r2SCAN predicts that MoRhTaTi (F$\bar{4}$3m, cubic) has a volume of 15.6 Å³/atom.
HSE06 predicts that Ga6AlSb7 (Cm) has a calculated width of the largest electronic gap close to E$_F$ of 0.914 eV and a calculated energy gap between occupied and unoccupied states of 0.914 eV.
r2SCAN predicts that the point defect V$_\text{Mo}$ (q = 0) (next to 3 Mo, 3 Ta and 2 Ti) in Mo$_3$TaTi$_2$ (P3m1, trigonal) (36-atom supercell) has an electronic density of states near the Fermi level (within about 0.4 eV) of 1.018 states/eV per atom.
rVV10 gives GeSe$_3$Sn (P2$_1$/c, monoclinic) an enthalpy of formation of -0.32 eV atom⁻¹.
r2SCAN+rVV10 gives the point defect V$_\text{Al}$ (q = 0) (site 2 of 5) in Al$_7$InN$_8$ (Cm, monoclinic) (32-atom supercell) a net μ$_{spin}$ per cell of 3 Bohr magnetons and a largest local magnetic moment (spin contribution) of 0.612 Bohr magnetons.
r2SCAN predicts that In$_6$LaY$_2$ (P6/mmm, hexagonal) has an electronic density of states near the Fermi level (within about 0.4 eV) of 0.442 states/eV per atom.
r2SCAN gives Sc3TiNi2Pd2 (F222) a volume of 16.4 Å³/atom.
As measured, BiO3Y (defective fluorite-type cubic, Fm-3m) has a smallest direct gap of 3.6 eV (film, spectroscopic ellipsometry and optical transmission). HSE06 predicts that the (0001) surface plane of BiO$_3$Y (R$\bar{3}$, rhombohedral) (t$_{film}$ = 19.7 Å) has a calculated band gap of 3.74 eV.
PBEsol predicts that LaPdSn (Pnma, orthorhombic) has a bulk modulus of 87 GPa.
rVV10 predicts that a 2D sheet of Se$_4$SnZr (Cmc2$_1$, orthorhombic) (1-layer) has an orientationally averaged effective hole mass (harmonic average) of 0.458 mₑ.
HSE06 gives the (100) surface plane of As$_2$CoLaNi (I$\bar{4}$m2, tetragonal) (t$_{film}$ = 8.1 Å) (remark: doubtful: it includes the strain energy of another functional's geometry) a specific surface energy of 1.17 J/m².
HSE06+D3(BJ) predicts that the point defect Zr$_\text{Hf}$ (q = 0) (site 1 of 2) in Hf$_2$S$_8$TaZr (P2/m, monoclinic) (24-atom host supercell, chemical potentials taken from the elemental phases) (remark: doubtful: it includes the strain energy of another functional's geometry) has a defect formation energy of 0.07 eV.